DFT results

We ran r²SCAN on a sheet of rhombohedral CrCl3 in R-3 (1 layer) (remark: doubtful) and found that its CBM effective mass is 3.26 m_e. When SnIn2GeO6 in R3 is calculated with PBE0@PBE, the calculated energy band gap is 2.94 eV. We ran PBE+D3(BJ) on TaMoSe₄ in No. 59 and found that its length of lattice vector a is 3.352 angstrom, its b-axis lattice constant is 12.56 angstrom, its lattice constant c is 5.820 angstrom, its mass density is 8.035 g/cm³, its average nearest-neighbor distance is 2.552 angstrom and its average layer-to-layer distance is 6.279 angstrom. We ran SevenNet-0 (machine-learned potential) on a (100)-oriented In₂AlSb₃ surface in No. 119 (slab thickness = 4.5 Å) and found that its surface energy is 0.30 J/m2. We ran BLYP+D3 on Pb_{Bi} (site 3 of 4) in Bi₄I₃Br in No. 8 (1-in-12 replacement) (remark: doubtful) and found that its net μ_spin per cell is 0.499 Bohr magnetons and its maximum local spin moment is 0.186 Bohr magnetons. When the (100) surface of HfZrAs4 in Pmn21 (5.5 Å film) is calculated with LDA, the mean density of states in a window of roughly ±0.2 eV centred on EF is 0.442 states/eV per atom. We ran PBEsol on Ti_{Ta} in Li₂TaSbO₆ in No. 146 (1-in-4 replacement) and found that its substitution energy E_sub is 2.40 eV. When MnFe₃ in No. 65 is calculated with PBEsol, the incompressibility is 235 GPa. We ran HSE06 on a (11-20)-oriented HgCd₂S₂Se surface in No. 156 (slab thickness = 4.3 Å) and found that its CBM depth below vacuum is 3.74 eV. When Ru_{Co} in CoNiSi₄ in No. 123 (1-in-4 replacement) is calculated with PBE, the substitution energy E_sub is 0.74 eV. When Ga₆As₃PN₂ in No. 1 is calculated with PBEsol, the formation energy per atom is -0.32 eV atom⁻¹. We ran LDA on the (100) surface of Nb2MoN3 in Cmcm (8.8 Å film) and found that its electron work function is 4.17 eV. When a (11-20)-oriented InGaZnO₄ surface in No. 160 (slab thickness = 4.9 Å) is calculated with HSE06, the ionization energy is 6.69 eV. We ran EAM (force field) on Ti₂TaW₃ in No. 156 and found that its lowest zone-center optical phonon frequency (negative if imaginary) is 111.0 cm^-1. When PdSe in No. 194 is calculated with r²SCAN, the atomic volume is 18.4 Å³ per atom. Experimentally, PdSe (P42/mbc) has a volume of 19.50 Å³/atom (153 K, diffraction). We ran PBE on Ge_{Al} (site 1 of 2) in Ga₂AlN₃ in No. 146 (1-in-4 replacement) and found that its length of lattice vector a is 5.557 angstrom, its lattice constant c is 15.71 angstrom, its mean distance between the dopant and its 4 nearest neighbours is 1.950 angstrom and its atomic volume change ΔΩ/Ω0 is 2.518 %. When a neutral Te interstitial in ZrSiTe in P4/nmm (24-atom cell, from the pure elements) is calculated with SCAN (remark: doubtful: it includes the strain energy of another functional's geometry), the formation enthalpy is 4.88 eV. We ran PBE on Sn_{Mg} in PtMg₂ in No. 225 (1-in-16 replacement) and found that its length of lattice vector a is 6.296 angstrom, its mean distance between the dopant and its 4 nearest neighbours is 2.705 angstrom and its atomic volume change ΔΩ/Ω0 is 0.866 %. When a (11-20)-oriented In₂Al₃As₅ surface in No. 160 (slab thickness = 4.1 Å) is calculated with LDA (remark: doubtful: it includes the strain energy of another functional's geometry), the surface energy is 0.64 J/m2. We ran PBEsol on a (001)-oriented rocksalt SnSb surface (slab thickness = 15.2 Å) and found that its surface energy is 0.38 J/m2. We ran PBE on a (110)-oriented Hf₂CN surface in No. 123 (slab thickness = 6.9 Å) and found that its surface energy is 1.57 J/m2. We ran PBEsol on the (11-20) surface of Rb2PtC2 in P-3m1 (11.0 Å film) (remark: doubtful: it includes the strain energy of another functional's geometry) and found that its surface energy is 0.32 J/m2. When a neutral S vacancy (next to 3 Mo) in TaMo3S6Se2 in Imm2 (24-atom cell, from the pure elements) is calculated with PET-OMat-S (machine-learned potential) (remark: doubtful: it includes the strain energy of another functional's geometry), the formation enthalpy is 3.02 eV. When Zn_{In} in In₂SbAs in No. 115 (6.25% Zn-doped) is calculated with r²SCAN, the length of lattice vector a is 4.450 angstrom, the lattice constant c is 6.313 angstrom, the mean distance between the dopant and its 4 nearest neighbours is 2.571 angstrom and the atomic volume change ΔΩ/Ω0 is -1.754 %.